Calculated properties

AsGe<sub>2</sub>PRu<sub>4</sub>Y<sub>2</sub> [Amm2, No. 38] was studied in HSE06 hybrid DFT, where its transverse speed of sound in a polycrystal equals 3.351 km/s and its elastic Debye temperature equals 432.5 K.

HgPb2Sn2Te5 [Imm2] was studied in r2SCAN meta-GGA, where its lattice constant a equals 4.506 Å, its lattice constant b equals 6.373 Å, its lattice constant c equals 22.61 Å, its density equals 7.626 g/cm³ and its mean distance to the nearest neighbour equals 3.154 Å.

Within DFT (PBEsol), LiRhS2 [P-3m1] is found to have a mean electron mass of 0.60 electron masses.

Within HSE06 hybrid DFT, CdP<sub>2</sub> [I4<sub>1</sub>22, No. 98] (with the lattice vectors of CdAs<sub>2</sub>) is found to have a calculated band gap of 0.92 eV. When unstrained CdP2 (phase not stated) is measured, the band gap is 2.02 eV.

RbVCl6 [R-3] was studied in BEEF-vdW, where its calculated band gap equals 0.93 eV.

In2Zn2YLa [P-3m1, trigonal] was studied in DFT (PBEsol), where its lattice constant a equals 4.633 Å, its lattice constant c equals 7.550 Å, its density equals 6.960 g/cm³ and its mean distance to the nearest neighbour equals 2.864 Å.

CaMgSSe [Amm2, No. 38] (uniaxially strained by -3.6% along [010], zero transverse strain) was studied in r²SCANh, where its calculated smallest direct gap equals 3.749 eV.

AlAs<sub>5</sub>Ga<sub>2</sub>In<sub>2</sub> [R3m, No. 160] was studied in CAM-B3LYP+SOC, where its calculated band gap equals 2.84 eV.

Ba<sub>5</sub>P<sub>4</sub> [Cmce, No. 64] ((001)-plane biaxial strain: +3%) was studied in vdW-DF2, where its energy relative to the unstrained cell equals 12.82 meV/atom and its mean in-plane stress, positive in tension equals 1.915 GPa.

Within r²SCAN+D3(BJ), O<sub>4</sub>S<sub>2</sub>Ti<sub>3</sub> [C2/m, No. 12] (remark: doubtful: the cell and its end members may not have kept one structure) is found to have an energy of mixing from TiS2 and TiO2 in the P-3m1 structure of 15.83 meV/atom.

MgN<sub>2</sub>Si [I-42d, No. 122] (with the lattice vectors of CdSiN<sub>2</sub>) was studied in HSE06 hybrid DFT, where its calculated smallest direct gap equals 4.844 eV. Experimentally, MgN2Si (Pna21) has a smallest direct gap of 6.35 eV (film, optical transmittance).

MnRhF6 [R-3] was studied in DFT (PBEsol) (remark: not the ground state), where its volume equals 12.2 Å³ per atom.